| formula | symmetry | case | method | remark | result | expt. |
|---|---|---|---|---|---|---|
| YVO4 | I41/amd | - | revPBE | - | theoretical minimum direct band gap 2.998 eV | band gap 3.8 eV (zircon, single crystal, optical absorption and reflectance) |
| Ca2AgGe | Amm2, No. 38 | - | PET-OMAD-S (machine-learned potential) | - | G_VRH 18.31 GPa; Young's modulus (Voigt–Reuss–Hill average) 47.42 GPa; Hill-averaged Poisson ratio 0.295; longitudinal wave velocity of the polycrystalline aggregate 3.803 km/s; transverse elastic wave velocity in the polycrystal 2.051 km/s; Debye temperature from elastic wave velocities 233.5 K | - |
| rocksalt PbTe | Fm-3m, No. 225 | (001) slab, film thickness 6.4 Å | WC | - | surface energy γ 0.2 J/m² | - |
| GaSe | C2/m, No. 12 | 2D slab, 1-layer | PET-MAD-S 1.6+D3(BJ) (machine-learned potential) | - | cleavage energy 0.2 J/m² | - |
| orthorhombic LaScO3 | - | - | DFT-PBEsol | - | a-axis lattice constant 5.764 Å; cell parameter along the b axis 8.039 Å; lattice parameter c 5.639 Å | a = 5.791, b = 8.095, c = 5.68 Å (diffraction, on the paper's own axes) |
| Ru | - | slab model of the (001) surface, thickness ~10 Å, Mo replacing the outermost Ru atoms | DFT-PBE | - | work function φ 4.7 eV | - |
| Ru3Co2NiAl6 | P-3m1, No. 164 | - | SevenNet-0 (machine-learned potential) | - | E_form -0.7 eV/atom | - |
| CuSn4 | Ccce, No. 68 | - | DFT-r2SCAN | - | density of states N(E) averaged over approximately EF ± 0.4 eV 0.399 states/eV per atom | - |
| Mg4I3Br5 | - | 2D slab | DFT-PBEsol | - | CBM depth below vacuum 2.4 eV | - |
| rocksalt CdS | Fm-3m, No. 225 | neutral S self-interstitial (S_i), 32-atom supercell | DFT-PBE | - | theoretical widest gap in the density of states around EF 0.261 eV; theoretical energy separation between the highest filled and lowest empty states 0.261 eV | undoped CdS (P63mc): band gap 2.58 eV (at 1.3 K) |
| Ag | R-3m, No. 166 | (0001) slab, film thickness 14.2 Å | vdW-DF-cx | doubtful: it includes the strain energy of another functional's geometry | surface energy γ 1.2 J/m² | Ag (Fm-3m): mean surface energy 1.14 J/m² (crystal-vapor) |
| Sr2Cl2BrI | R3m | - | HSE06@PBE | - | theoretical energy gap 5.2 eV | - |
| CdCl2 | P-4m2, No. 115 | In dopant on a Cd site (In_Cd), 1-in-8 replacement | PBEsol+D3(BJ) | - | M_tot per cell 0.925 Bohr magnetons; maximum atom-resolved spin moment 0.297 Bohr magnetons | - |
| MoSi2 | Fmmm | Mn substituting for Mo, under +0.75% of biaxial strain in the (110) plane, 1 in 9 | SevenNet-0 (machine-learned potential) | - | ΔE_sub 0.8 eV | - |
| ZnPbCl6 | - | 2D slab | DFT-PBEsol | - | CBM depth below vacuum 6.1 eV | - |
| CdZn2O3 | Imm2 | (010) surface, 20.0 Å film | DFT-PBEsol | - | E_vac − E_VBM 6.1 eV | - |